Simulation summary

SrGd2Tl2P4 (space group Pnnm)
functional: PBE+U
unit-cell parameter a: 5.635 Å
unit-cell parameter b: 21.25 Å
c lattice constant: 4.178 Å

Au5Ga (space group R32), ε_biax = +2% in the (11-20) plane
functional: DFT (PBEsol)
unit-cell parameter a: 5.031 Å
c lattice constant: 14.30 Å
crystal density: 17.21 g/cm³
average nearest-neighbor distance: 2.811 Å
shortest Ga–neighbor distance in the first coordination shell: 2.794 Å
longest Ga–neighbour distance in the first coordination sphere: 2.981 Å

ordered Hf0.5Ti0.5O2 (space group C2/m), ε_biax = +1.5% in the (001) plane
functional: DFT (PBEsol)
unit-cell parameter a: 12.84 Å
unit-cell parameter b: 3.921 Å
c lattice constant: 6.692 Å
crystal density: 6.000 g/cm³
average nearest-neighbor distance: 1.916 Å
shortest Ti–neighbor distance in the first coordination shell: 1.745 Å
experiment: unstrained Hf0.5Ti0.5O2 (Pbcn): density = 7.21 g/cm³

Mn4FeC2 (space group P1)
functional: DFT (PBE)
unit-cell parameter a: 4.476 Å
unit-cell parameter b: 4.963 Å
c lattice constant: 6.224 Å

Y2Sc5BN8 (space group P3m1), under 9 GPa
functional: DFT (PBE)
unit-cell parameter a: 3.642 Å
c lattice constant: 18.77 Å
crystal density: 4.045 g/cm³
average nearest-neighbor distance: 2.002 Å
average nearest-neighbor distance at the 4-coordinate Sc site: 2.101 Å

GaAlP2 (space group Pmn21), +1.5% biaxial strain in the (001) plane
functional: DFT (PBEsol)
unit-cell parameter a: 3.916 Å
unit-cell parameter b: 7.831 Å
c lattice constant: 5.372 Å
crystal density: 3.199 g/cm³
average nearest-neighbor distance: 2.370 Å
shortest Al–neighbor distance in the first coordination shell: 2.375 Å

monoclinic hafnium oxide, ε_biax = -0.75% in the (001) plane
functional: DFT (PBEsol)
unit-cell parameter a: 5.039 Å
unit-cell parameter b: 5.118 Å
c lattice constant: 5.279 Å
crystal density: 10.41 g/cm³
average nearest-neighbor distance: 2.054 Å
shortest Hf–neighbor distance in the first coordination shell: 2.021 Å
experiment: HfO2 (P21/c): a = 5.116, b = 5.172, c = 5.295 Å (on the paper's own axes); unstrained HfO2 (monoclinic, baddeleyite type, P21/c): density = 10.108 g/cm³ (298 K, X-ray density)

ZnMn2Ti2O8 (space group Cmce)
functional: PBE+U
unit-cell parameter a: 6.273 Å
unit-cell parameter b: 11.81 Å
c lattice constant: 8.277 Å

Ge2ZrTiO6 (space group R3m), uniaxial strain ε = -1.2% along [0001]
functional: DFT (PBEsol)
unit-cell parameter a: 5.646 Å
c lattice constant: 14.09 Å
crystal density: 4.870 g/cm³
average nearest-neighbor distance: 1.945 Å
shortest Zr–neighbor distance in the first coordination shell: 1.981 Å
longest Zr–neighbour distance in the first coordination sphere: 2.224 Å

Ti3Co3Ge2Si (space group P-6)
functional: DFT (PBEsol)
unit-cell parameter a: 6.032 Å
c lattice constant: 3.726 Å
crystal density: 6.985 g/cm³
average nearest-neighbor distance: 2.396 Å

α-gallium nitride, uniaxial strain ε = -1.2% along [1-100]
functional: DFT (PBEsol)
unit-cell parameter a: 3.156 Å
c lattice constant: 5.193 Å
crystal density: 6.159 g/cm³
average nearest-neighbor distance: 1.937 Å
shortest Ga–neighbor distance in the first coordination shell: 1.937 Å
longest Ga–neighbour distance in the first coordination sphere: 1.951 Å
experiment: unstrained GaN (P63mc): density = 6.15 g/cm³ (298 K); unstrained GaN (hexagonal, P63mc): a = 3.189, c = 5.185 Å

ordered Ga0.5Al1.5O3 (space group R3), uniaxial strain ε = +1% along [11-20]
functional: DFT (PBEsol)
unit-cell parameter a: 4.833 Å
c lattice constant: 13.10 Å
crystal density: 4.608 g/cm³
average nearest-neighbor distance: 1.874 Å
shortest Ga–neighbor distance in the first coordination shell: 1.910 Å
longest Ga–neighbour distance in the first coordination sphere: 2.109 Å

NbWSi4 (space group P21/m), ε_biax = +2.4% in the (001) plane
functional: DFT (PBEsol)
unit-cell parameter a: 4.709 Å
unit-cell parameter b: 4.679 Å
c lattice constant: 7.881 Å
crystal density: 7.442 g/cm³
average nearest-neighbor distance: 2.614 Å
shortest W–neighbor distance in the first coordination shell: 2.609 Å

RbLiTa2O6 (space group Amm2), -2% biaxial strain in the (001) plane
functional: DFT (PBE)
unit-cell parameter a: 7.814 Å
unit-cell parameter b: 5.564 Å
c lattice constant: 5.894 Å
crystal density: 7.131 g/cm³
average nearest-neighbor distance: 2.002 Å
shortest Li–neighbor distance in the first coordination shell: 1.927 Å

Ti3Nb3Al2C4 (space group P3m1), uniaxial strain ε = +1% along [11-20]
functional: DFT (PBEsol)
unit-cell parameter a: 3.079 Å
c lattice constant: 18.59 Å
crystal density: 5.674 g/cm³
average nearest-neighbor distance: 2.249 Å
shortest C–neighbor distance in the first coordination shell: 2.065 Å
longest C–neighbour distance in the first coordination sphere: 2.205 Å

Li2TaNbO6 (space group R-3)
functional: DFT (PBEsol)
unit-cell parameter a: 5.162 Å
c lattice constant: 13.72 Å
crystal density: 6.037 g/cm³
average nearest-neighbor distance: 1.982 Å
shortest Li–neighbor distance in the first coordination shell: 1.986 Å
longest Li–neighbour distance in the first coordination sphere: 1.986 Å